Ti-Mo-W-Rh compound Ti8MoWRh6 (I4/mmm)
functional: r²SCAN
density: 8.835 g/cm³
mean distance to the nearest neighbour: 2.665 Å
lattice constant a: 4.423 Å
lattice constant c: 24.59 Å
mean distance from Mo to its 8 nearest neighbours: 2.685 Å
mean distance from W to its 8 nearest neighbours: 2.685 Å

Mo4Ge3Si5 (P4mm), neutral Mo-on-Ge antisite defect (MoGe) (site 3 of 3), 48-atom cell
functional: r2SCAN+D3(BJ)-ATM
density of states within about 0.4 eV of the Fermi level: 0.221 states/eV per atom

W-Rh compound WRh2 (Pnma), (010) facet, 6.5 Å film
functional: r²SCAN
mean distance to the nearest neighbour: 2.594 Å
distance between the film's outermost nuclei: 4.428 Å
shortest distance between two atoms: 2.567 Å

U3Si2C2 (I4/mmm)
functional: GGA-PBEsol
lattice constant a: 3.607 Å
lattice constant c: 16.51 Å
lab value: a = 3.574, c = 18.882 Å (single crystal, X-ray diffraction)

IrPt8 (I4/mmm), (110) surface, 5.9 Å film
functional: GGA-PBEsol
work function: 5.76 eV

Ti6In2N (P-3m1), (10-10) surface, 10.2 Å film
functional: r²SCAN
mean distance to the nearest neighbour: 2.257 Å
distance between the film's outermost nuclei: 8.679 Å
shortest distance between two atoms: 2.011 Å

La-In-Ga compound La4InGa2 (R-3m), (10-11) facet, 8.9 Å film
functional: r2SCAN+SOC
surface energy: 0.83 J/m²

(100)-oriented SrB2C2 surface (P4/mbm), 13.5 Å film
functional: PET-OMat-S (machine-learned potential)
surface energy: 1.94 J/m²

Ti2Ta3Ge3 (P63/mcm), neutral Ti-on-Ta antisite, 32-atom cell, from the pure elements
functional: mBEEF
remark: doubtful: it includes the strain energy of another functional's geometry
formation energy: -0.91 eV

Ca2PdO4 (Fd-3m)
functional: N12
formation energy: -1.39 eV per atom

Ga2TeS (C2/m), sheet, 2 layers
functional: PBEsol+D3(BJ)
hole mass (harmonic mean over directions): 2.306 m_e

(010)-oriented BaN3Cl surface (P2_1/m), 4.4 Å film
functional: HSE
computed smallest direct gap: 5.674 eV